Computed values

## KLiS2Sn [C2/m]
HSE06 results
atomic volume: 27 Å³/atom

## PbZnTe2 [P3m1]
rVV10 results
atomic volume: 36 Å³/atom

## FeIr3 [P63/mmc]
HSE06 results
remark: not the ground state
atomic volume: 14 Å³/atom

## Cd2HfSnO6 [R3], -3% biaxial strain in the (0001) plane
r²SCAN results
atomic volume: 12 Å³/atom

## InPt [R-3m]
MS-B86bl results
atomic volume: 18 Å³/atom

## brownmillerite In2O5Sr2, uniaxial strain ∥ [001]: +2%
GGA-PBEsol results
atomic volume: 16 Å³/atom
observed: unstrained In2O5Sr2 (Ima2): volume = 15.46 Å³/atom (diffraction)

## ordered Sn0.625Si0.375 [Amm2]
N12 results
atomic volume: 28 Å³/atom

## GaTe [R-3m], uniaxial strain ∥ [11-20]: +1.5%
LDA results
atomic volume: 29 Å³/atom
observed: unstrained GaTe (C2/m): volume = 29.94 Å³/atom (diffraction)

## MgO2 [Pa-3], biaxially strained by -1.5% in the (001) plane
MS-PBEl results
atomic volume: 10 Å³/atom

## K2Li2TiTe4 [C222]
r2SCAN+D3(BJ)+SOC results
atomic volume: 32 Å³/atom

## Ni4PdSc [F-43m]
PET-OMat-S (machine-learned potential) results
atomic volume: 13 Å³/atom

## WPt2 [Immm]
EAM (force field) results
atomic volume: 16 Å³/atom

## LaY3O8 [Cm]
GGA-PBEsol results
atomic volume: 13 Å³/atom

## CsSe3Si [P-1]
GGA-PBEsol results
atomic volume: 32 Å³/atom

## ordered Mo2Si0.25Ge0.75 [P422]
AM05 results
atomic volume: 15 Å³/atom

## Ge2PdRhSr [I-4m2]
r²SCAN results
atomic volume: 19 Å³/atom

## F3Mn [Pm-3m]
MS1 results
atomic volume: 14 Å³/atom
observed: F3Mn (C2/c): volume = 12.55 Å³/atom (diffraction)

## KLiAl2Si2 [P4mm]
SevenNet-0 (machine-learned potential) results
atomic volume: 23 Å³/atom

## As2Ga4NP [I-4]
GGA-PBEsol results
atomic volume: 19 Å³/atom

## AlBP2 [R3m], pressurized to 2 GPa
GGA-PBEsol results
atomic volume: 16 Å³/atom

## CdMg4SSe4 [I-4m2]
HSE06 results
atomic volume: 26 Å³/atom

## ScSI [R-3m]
optB86b-vdW results
atomic volume: 27 Å³/atom

## CdSe2Te6Zn7 [Pmm2], biaxially strained by +0.8% in the (010) plane
r²SCAN results
atomic volume: 28 Å³/atom

## CaTe [P63/mmc]
r2SCAN+SOC results
atomic volume: 33 Å³/atom
observed: CaTe (Fm-3m): volume = 31.93 Å³/atom (diffraction)